DFT results

A Ga substitutional on Nb in NbO (Pm-3m) (substitution level 1/12) was studied in HSE06, where its density of states within about 0.4 eV of the Fermi energy equals 0.224 states/eV per atom.
Within r²SCAN, LaCe3Ni4Bi4 (P-43m) (remark: doubtful: it includes the strain energy of another functional's geometry) is found to have a formation enthalpy of -0.67 eV per atom.
Within HSE06, a (11-20) slab of La2FeSnO6 (R-3) (5.8 Å thick film) (remark: not the ground state) is found to have a computed band-gap energy of 1.14 eV.
Within PBEsol+DMFT, the neutral Co vacancy in ScHfCo4 (F-43m) (calculated in a cell of 24 atoms) is found to have a largest local d moment surviving at long times in the paramagnet of 0.312 μB and a maximum equal-time d-shell moment of 1.481 μB.
Ta2MoGa2 (P4/mbm) was studied in PBEsol (remark: without LO-TO splitting), where its ω_max(Γ) equals 317 cm⁻¹.
Within HSE06, Mg substituting for Sc in NaScP2S6 (Fdd2) (1 in 4) is found to have a computed largest spacing between adjacent energy levels near the Fermi level of 3.436 eV, a computed E_gap (HOMO-LUMO) of 0.070 eV, a net spin magnetisation per cell of 1 μB and a maximum spin magnetic moment on a single atom of 0.067 μB.
Nb5Si4 (P63/mcm) was studied in r²SCAN, where its density of states within about 0.4 eV of the Fermi energy equals 0.497 states/eV per atom.
Within r2SCAN+D3(BJ), MgSn3O4 (C2/m) is found to have a formation enthalpy of -1.67 eV per atom.
A slab model of the (110) surface of MgIr8 (approx. thickness: 12 Å, orientation: {100} (parent cubic basis), substitution: Pt for outermost Ir) was studied in HISS, where its work function φ equals 5.35 eV.
A (11-20) slab of HgAlSCl (P3m1) (5.4 Å thick film) was studied in HISS+SOC, where its electron affinity (EA) equals 3.71 eV.
A (110) slab of Y8Zn2In (C2/m) (14.4 Å thick film) was studied in r²SCAN, where its surface energy γ equals 1.09 J/m2.
Fe2Co3Si3 (Amm2) was studied in PBEsol, where its V/N equals 10.3 Å³ per atom.
The neutral C interstitial in Hf10In3Sb3 (P-62m) (calculated in a cell of 32 atoms) was studied in r²SCAN, where its density of states within about 0.4 eV of the Fermi energy equals 0.552 states/eV per atom.
Within r²SCAN, Au5Cu3 (Cmmm) is found to have a density of states within about 0.4 eV of the Fermi energy of 0.284 states/eV per atom.
A neutral Fe-on-Pt antisite defect in Fe4RhPt (F-43m) (calculated in a cell of 24 atoms) was studied in HSE06, where its density of states within about 0.4 eV of the Fermi energy equals 0.391 states/eV per atom, its DOS spin polarization near E_F equals -43.68 %, its net spin magnetisation per cell equals 54.42 μB and its maximum spin magnetic moment on a single atom equals 3.483 μB.
Within rVV10, a (010) slab of anticotunnite Li2S (7.5 Å thick film) is found to have an electron affinity (EA) of 2.06 eV.
When ZrGeO4 (I41/a) is measured, the volume is 10.41 Å³/atom (diffraction). Within r2SCAN+rVV10, ZrGeO4 (I41/amd) is found to have a V/N of 11.7 Å³ per atom.
Within PBEsol+DMFT, a vanadium substitutional on Hf (site 2 of 3) in ordered Hf0.75Zr0.25S1.75Se0.25 (Pm) (substitution level 1/6) is found to have a largest local d moment surviving at long times in the paramagnet of 1.115 μB and a maximum equal-time d-shell moment of 1.897 μB.
Within BEEF-vdW, a slab model of the (11-20) surface of FrLuSe2 (about 8 Å thick, orientation given in the ordered crystal's axes, with thallium in place of the outermost francium) is found to have an ionisation energy of 5.18 eV.
Within HSE06, Ge3SSeTe (Cm) is found to have a computed band-gap energy of 0.57 eV.
Within r²SCAN, NbRuNiAl (I-4m2) is found to have a density of states within about 0.4 eV of the Fermi energy of 0.617 states/eV per atom.
A Ge substitutional on Ga in Sc2AgGa (P4/mmm) (substitution level 1/8) was studied in HSE06, where its density of states within about 0.4 eV of the Fermi energy equals 0.479 states/eV per atom.
LiCuHPS4 (P1) was studied in SG4, where its formation enthalpy equals -0.42 eV per atom.
Within vdW-DF2, a slab model of the (101) surface of V8Pt (approx. thickness: 11 Å, orientation: {310} (parent cubic basis), substitution: Ta for outermost V) is found to have a work function φ of 4.15 eV.